DFT results

crystal & symmetry & system & expt. & theory & remark & result \\
\hline
chalcopyrite silver aluminum diselenide & - & P-for-Se substitution, sublattice concentration 1/16 & undoped AgAlSe2 (I-42d): band gap 2.5 eV & BLYP & - & calculated maximum bandgap in the neighbourhood of the Fermi energy 1.036 eV; calculated energy separation between the highest filled and lowest empty states 0.150 eV \\
Cd8S5Te3 & Cm & neutral Te vacancy (site 3 of 3), 32-atom cell & - & HSE06 hybrid DFT & - & calculated maximum bandgap in the neighbourhood of the Fermi energy 1.218 eV; calculated energy separation between the highest filled and lowest empty states 1.218 eV \\
K$_2$YBiS$_4$ (potassium yttrium bismuth sulfide) & P2/m, No. 10 & - & - & r2SCAN meta-GGA & - & calculated maximum bandgap in the neighbourhood of the Fermi energy 2.486 eV; calculated energy separation between the highest filled and lowest empty states 2.486 eV \\
CdGa$_2$SiO$_6$ & P$\bar{3}$m1, No. 164 & neutral O vacancy (next to 3 Si), supercell of 40 atoms & - & DD-PBE0 & - & calculated maximum bandgap in the neighbourhood of the Fermi energy 1.995 eV; calculated energy separation between the highest filled and lowest empty states 1.995 eV \\
LiZnBO3 & P-1 & - & - & HSE06 hybrid DFT & - & calculated maximum bandgap in the neighbourhood of the Fermi energy 5.545 eV; calculated energy separation between the highest filled and lowest empty states 5.545 eV \\
Cd$_2$BiAsO$_6$ & Cmc2$_1$, No. 36 & neutral O vacancy (site 2 of 4), supercell of 40 atoms & - & GGA-PBEsol & - & calculated maximum bandgap in the neighbourhood of the Fermi energy 1.983 eV; calculated energy separation between the highest filled and lowest empty states 1.983 eV \\
Mg$_2$RuH$_4$ (magnesium ruthenium hydride) & Cmcm, No. 63 & - & - & r2SCAN+rVV10 & - & calculated maximum bandgap in the neighbourhood of the Fermi energy 1.118 eV; calculated energy separation between the highest filled and lowest empty states 1.118 eV \\
CaCuPtO$_4$ (calcium copper platinum oxide) & Imma, No. 74 & F-for-O substitution (4-fold site), sublattice concentration 1/16 & - & HSE06 hybrid DFT & - & calculated maximum bandgap in the neighbourhood of the Fermi energy 1.051 eV; calculated energy separation between the highest filled and lowest empty states 0.419 eV; total magnetic moment per cell 3 μ_B; maximum atom-resolved spin moment 0.702 μ_B \\
indium gallium zinc oxide (InGaZnO$_4$) & R3m, No. 160 & Hf-for-In substitution, sublattice concentration 1/7 & undoped InGaZnO4 (phase not stated): band gap 3.4 eV & GGA-PBEsol & - & calculated maximum bandgap in the neighbourhood of the Fermi energy 1.211 eV; calculated energy separation between the highest filled and lowest empty states 0.000 eV \\
4H-zinc(II) sulfide & - & - & band gap 3.85 eV (4H) & HSE06 hybrid DFT & - & calculated maximum bandgap in the neighbourhood of the Fermi energy 3.339 eV; calculated energy separation between the highest filled and lowest empty states 3.339 eV \\
Sr$_3$SeTe$_2$ & C2/m, No. 12 & - & - & GGA-PBEsol & - & calculated maximum bandgap in the neighbourhood of the Fermi energy 1.610 eV; calculated energy separation between the highest filled and lowest empty states 1.610 eV \\
BaSrCu2S2F2 & P4mm & neutral F vacancy, 32-atom cell & - & RS-DDH & - & calculated maximum bandgap in the neighbourhood of the Fermi energy 1.250 eV; calculated energy separation between the highest filled and lowest empty states 1.103 eV; maximum atom-resolved spin moment 0.041 μ_B \\
alpha′-gallium sesquisulfide & Cc, No. 9 & Te-for-Ga substitution (site 1 of 2), sublattice concentration 1/24 & undoped Ga2S3 (Cc): band gap 2.8 eV & HSE06 hybrid DFT & - & calculated maximum bandgap in the neighbourhood of the Fermi energy 1.014 eV; calculated energy separation between the highest filled and lowest empty states 1.014 eV; total magnetic moment per cell 1 μ_B; maximum atom-resolved spin moment 0.260 μ_B \\
Cs$_3$Ag$_3$P$_2$ (cesium silver phosphide) & R$\bar{3}$m, No. 166 & Cd-for-Ag substitution, sublattice concentration 1/12 & - & GGA-PBEsol & - & calculated maximum bandgap in the neighbourhood of the Fermi energy 1.309 eV; calculated energy separation between the highest filled and lowest empty states 0.000 eV \\
ilmenite-type magnesium metagermanate & R$\bar{3}$, No. 148 & - & MgGeO3 (Pbca): optical gap 5.68 eV (polycrystal, 295 K, diffuse reflectance) & DD-RSH-CAM & - & calculated maximum bandgap in the neighbourhood of the Fermi energy 7.910 eV; calculated energy separation between the highest filled and lowest empty states 7.910 eV \\
zinc diarsenide (ZnAs$_2$) & P2$_1$/c, No. 14 & Hg-for-Zn substitution (site 2 of 2), sublattice concentration 1/16 & undoped ZnAs2 (P21/c): band gap 0.92 eV & HSE06 hybrid DFT & - & calculated maximum bandgap in the neighbourhood of the Fermi energy 0.884 eV; calculated energy separation between the highest filled and lowest empty states 0.884 eV \\
Ga$_2$Se$_2$Te & I4$_1$md, No. 109 & Cl-for-Se substitution, sublattice concentration 1/12 & - & GGA-PBEsol & - & calculated maximum bandgap in the neighbourhood of the Fermi energy 0.919 eV; calculated energy separation between the highest filled and lowest empty states 0.000 eV \\
potassium octahydridotriborate (KB$_3$H$_8$) & P2$_1$/m, No. 11 & Zn-for-B substitution (4-fold site), 8.33% Zn substitution & - & HSEsol & - & calculated maximum bandgap in the neighbourhood of the Fermi energy 4.166 eV; calculated energy separation between the highest filled and lowest empty states 2.212 eV; total magnetic moment per cell 1 μ_B; maximum atom-resolved spin moment 0.183 μ_B \\
orthorhombic perovskite zinc metagermanate & - & - & - & DFT-LDA & - & calculated maximum bandgap in the neighbourhood of the Fermi energy 2.093 eV; calculated energy separation between the highest filled and lowest empty states 2.093 eV \\
SrPbTi$_2$O$_6$ (strontium lead titanium oxide) & C2/m, No. 12 & neutral antisite Ti on the Sr sublattice, supercell of 40 atoms & Pb0.5Sr0.5TiO3 (alloy): optical gap 3.55 eV (film) & HISS & - & calculated maximum bandgap in the neighbourhood of the Fermi energy 2.253 eV; calculated energy separation between the highest filled and lowest empty states 1.547 eV; total magnetic moment per cell 2 μ_B; maximum atom-resolved spin moment 0.686 μ_B \\
Mg$_3$Nb$_2$O$_7$F & Cm, No. 8 & pair in the middle configuration & - & HSE06 hybrid DFT & - & calculated maximum bandgap in the neighbourhood of the Fermi energy 3.659 eV; calculated energy separation between the highest filled and lowest empty states 0.000 eV \\
calcium tungsten oxide (CaWO$_4$) & I4$_1$/a, No. 88 & Te-for-Ca substitution, sublattice concentration 1/8 & - & HSE06 hybrid DFT & - & calculated maximum bandgap in the neighbourhood of the Fermi energy 2.845 eV; calculated energy separation between the highest filled and lowest empty states 1.877 eV \\
rhombohedral barium bismuth oxide & R$\bar{3}$, No. 148 & Sr-for-Bi substitution (site 2 of 2), sublattice concentration 1/8 & - & BEEF-vdW & - & calculated maximum bandgap in the neighbourhood of the Fermi energy 0.214 eV; calculated energy separation between the highest filled and lowest empty states 0.000 eV \\
Rb2AgBr3 & Pnma & Pb substituting for Ag, 1 in 8 & - & RS-DDH & doubtful & calculated maximum bandgap in the neighbourhood of the Fermi energy 2.814 eV \\